First-principles data

Experiment gives Mg0.25Zn0.75O (alloy, P63mc) a band gap of 3.83 eV (film, optical absorption). According to PBE0+D3(BJ), ordered Mg<sub>0.25</sub>Zn<sub>0.75</sub>O (space group P-4m2) (+4.5% [110] uniaxial strain, lateral dimensions fixed) has a calculated band gap E<sub>g</sub> of 3.48 eV.

At the MACE-MPA-0 (machine-learned potential) level, zinc-blende cadmium monoxide (-2% (110) biaxial strain) shows a total energy per atom referenced to zero strain of 4.302 meV per atom and a mean in-plane stress (negative in compression) of -1.937 GPa.

At the DFT (PBEsol) level, a sheet of In2GaAlSe6 (+1.5% biaxial strain in its plane) shows a m<sub>e</sub>* of 0.32 m_0.

According to DFT (r2SCAN), β-Ag2Te (space group P21/c) (-0.75% biaxial strain in the (001) plane) has a longest Te bond length in the first coordination shell of 3.164 Å and a lattice strain perpendicular to the (001) planes of 0.804 %.

At the DFT (PBEsol) level, RhCo (space group R-3m) shows an average volume per atom of 12.3 Å3/atom.

According to DFT (PBEsol), SrCaTi<sub>2</sub>O<sub>6</sub> (space group P4/mmm) (remark: doubtful) has a reciprocal of the direction-averaged inverse hole effective mass of 1.129 m_0.

When AlN (F-43m) is measured, the highest zone-centre phonon is 646 cm⁻¹ (film, infrared spectroscopic ellipsometry). At the DFT (PBE) level, aluminium nitride (+1.5% (0001) biaxial strain) (remark: without LO-TO splitting) shows a highest phonon wavenumber at q = 0 (without LO–TO splitting) of 696 cm⁻¹.

Measurements on unstrained KMgF3 (Pm-3m) find a volume of 12.67 Å³/atom (diffraction). According to PET-OMat-S (machine-learned potential), cubic perovskite potassium trifluoromagnesate (ε_[110] = +3%, uniaxial) has an average volume per atom of 13.5 Å3/atom.

At the LAK level, fluorite-type chromium(IV) oxide shows a highest spin magnetic moment among all atomic sites of 2.351 μ_B.

According to EAM (force field), AgCuAl<sub>2</sub> (space group P-3m1) has a frequency of the lowest Γ-point optical mode (negative values denote imaginary frequencies) of 109.7 cm⁻¹.

At the DFT (r2SCAN) level, GeZnO2 (space group Cmmm) shows an average volume per atom of 15.0 Å3/atom.

At the DFT (PBE) level, SrHfZn<sub>2</sub> (space group P4/mmm) (+2% [001] uniaxial strain, lateral dimensions fixed) shows a mean NN distance of 3.002 Å, a shortest Zn–neighbor distance in the first coordination shell of 2.880 Å and a longest Zn bond length in the first coordination shell of 2.996 Å.

At the DFT (LDA) level, Mg<sub>6</sub>ZnS<sub>7</sub> (space group I-4m2) shows an average volume per atom of 21.4 Å3/atom.

Experiment gives Si (Fd-3m) a shear modulus of 66.6 GPa (isotropic aggregate from single-crystal elastic constants) and a Young's modulus of 162 GPa. At the PET-OMat-S (machine-learned potential) level, hexagonal diamond Si (space group P63/mmc) shows a Hill shear modulus of 63.35 GPa, a modulus of elasticity (Hill average) of 154.5 GPa, a C11 of 185.1 GPa, a C12 of 55.76 GPa, a C13 of 36.90 GPa and a C33 of 198.0 GPa.

At the DFT (PBEsol) level, Hf<sub>2</sub>Zr<sub>3</sub>Ti<sub>2</sub>N<sub>7</sub> (space group C2/m) (-3% [001] uniaxial strain, lateral dimensions fixed) shows a mean NN distance of 2.131 Å, a shortest Zr–neighbor distance in the first coordination shell of 2.200 Å and a longest Zr bond length in the first coordination shell of 2.255 Å.

At the DFT (LDA) level, CoNiGeSi (space group Pm) (-1% (001) biaxial strain) shows a lattice parameter along the a axis of 5.142 Å, a length of lattice vector b of 3.172 Å, a length of lattice vector c of 11.65 Å, a D<sub>calc</sub> of 7.633 g cm⁻³, a mean NN distance of 2.260 Å and a shortest Ni–neighbor distance in the first coordination shell of 2.232 Å.

At the DFT (PBEsol) level, Pt<sub>3</sub>Cd<sub>3</sub>Ga<sub>2</sub> (space group Pmm2) (under 16 GPa pressure) shows a lattice parameter along the a axis of 4.346 Å, a length of lattice vector b of 5.559 Å, a length of lattice vector c of 4.991 Å, a D<sub>calc</sub> of 14.62 g cm⁻³, a mean NN distance of 2.704 Å and a longest Cd bond length in the first coordination shell of 2.883 Å.

According to DFT (LDA), Ga<sub>2</sub>AlN<sub>3</sub> (space group P3m1) has a m<sub>e</sub>* of 0.20 m_0.

According to optB88-vdW, ZrWGe<sub>4</sub> (space group P2) (+0.5% (001) biaxial strain) has a calculated band gap E<sub>g</sub> of 0.00 eV.

At the rigid-ion Morse (force field) level, ZrO2 (space group Pca21) (+1% biaxial strain in the (001) plane) shows a total energy per atom referenced to zero strain of 4.340 meV per atom and a mean in-plane stress (negative in compression) of 6.015 GPa.

Experiment gives RuSi (phase not stated) a formation enthalpy of -0.438 eV/atom (298 K). At the DFT (r2SCAN) level, CsCl-type ruthenium monosilicide shows a formation energy of -0.63 eV atom⁻¹.

According to DFT (PBEsol), VHf<sub>3</sub>N<sub>4</sub> (space group R-3m) (under 1.5 GPa pressure) has an average volume per atom of 10.6 Å3/atom.

As measured, Al2Cu (I4/mcm) has a formation enthalpy of -9.75 kcal/mol, or -0.141 eV/atom (298 K). According to DFT (PBEsol), fluorite-type Al<sub>2</sub>Cu has a formation energy of -0.18 eV atom⁻¹.

According to DFT (PBEsol), TaSi<sub>2</sub>C<sub>3</sub> (space group P3m1) (-1.6% (0001) biaxial strain) has an average volume per atom of 11.3 Å3/atom.